DFT results

Crystal, Symmetry, System, experimental value, Functional, Plasma frequency of the Drude term [eV]
IST, "I4/mmm, No. 139", -, -, "r2SCAN+rVV10, from the optical spectrum", 5.83
VMo11, Immm, "wavelength: 633, thickness: 10", -, "r2SCAN, from the optical spectrum", 7.75
PtSrLi, "Pnma, No. 62", -, -, "r2SCAN, from the optical spectrum", 3.04
ThN6, P63/m, -, -, "r2SCAN, from the optical spectrum", 1.41
Ag4Te5Se3, P-3m1, -, -, "r2SCAN+rVV10, from the optical spectrum", 5.23
Al3Zn2Ca, "P6/mmm, No. 191", -, -, "r2SCAN, from the optical spectrum", 6.56
Mg6CaB2, "P3m1, No. 156", "wavelength: 800, thickness: 10", -, "PBEsol, from the optical spectrum", 4.69
Th2MgTe, Fm-3m, "wavelength: 633, thickness: 10", -, "PBEsol, from the optical spectrum", 3.85
ScCuSi, P63/mmc, -, -, "r2SCAN, from the optical spectrum", 3.31
Zr2KTe3, "P-6m2, No. 187", -, -, "r2SCAN+rVV10, from the optical spectrum", 2.10
PdAuCd2, Fm-3m, "wavelength: 633, thickness: 10", -, "PBEsol, from the optical spectrum", 8.35
IrRuP, "F-43m, No. 216", "wavelength: 450, thickness: 10", -, "PBEsol, from the optical spectrum", 8.19
Sn4IrSc, "I4/mcm, No. 140", -, -, "r2SCAN, from the optical spectrum", 3.62
rutile tantalum dioxide, -, -, -, "r2SCAN, from the optical spectrum", 4.97
Sn2Pt2K, "P4/nmm, No. 129", -, -, "r2SCAN+rVV10, from the optical spectrum", 4.30
HfGa3N4, "P3m1, No. 156", -, -, "r2SCAN, from the optical spectrum", 3.32
AcCBr, "C2/m, No. 12", -, -, "r2SCAN+rVV10, from the optical spectrum", 3.10
Zn3Pt4Ge3Si2, "P-43m, No. 215", -, -, "r2SCAN, from the optical spectrum", 5.94
B2 GaRu, -, -, -, "r2SCAN, from the optical spectrum", 7.60
PbTlO3, "R3c, No. 161", -, -, "r2SCAN, from the optical spectrum", 2.32
ordered Mg0.25Cd0.75Ag, "R-3m, No. 166", "wavelength: 633, thickness: 10", -, "PBEsol, from the optical spectrum", 7.71
B2 CuZr, -, "wavelength: 633, thickness: 10", -, "PBE, from the optical spectrum", 4.91
3R-tantalum disulfide, -, -, "TaS2 (P63/mmc): plasma energy 2.98 eV (roughly, in the basal plane, from the integrated optical conductivity, on a single crystal)", "r2SCAN, from the optical spectrum", 3.00
Cu2BaAs2, "I4/mmm, No. 139", "wavelength: 555, thickness: 10", -, "PBEsol, from the optical spectrum", 4.08
Cu2PdMg6, "I4/mmm, No. 139", -, -, "r2SCAN, from the optical spectrum", 7.27
AuAgTe2, "P-3m1, No. 164", -, -, "r2SCAN+rVV10, from the optical spectrum", 5.93
Ir6GeP2, "Immm, No. 71", -, -, "r2SCAN, from the optical spectrum", 7.25
CrB-type strontium monosilicide, "Cmcm, No. 63", -, -, "r2SCAN, from the optical spectrum", 2.39
Hg4Pd2MgNa3, "P4/mbm, No. 127", "wavelength: 633, thickness: 10", -, "PBEsol, from the optical spectrum", 4.10
Rb2Au, Fm-3m, -, -, "r2SCAN, from the optical spectrum", 1.88
Al5Pt4Si3, "P-42m, No. 111", "wavelength: 585, thickness: 10", -, "PBEsol, from the optical spectrum", 5.73
GaMgCa, "Pnma, No. 62", -, -, "r2SCAN, from the optical spectrum", 3.48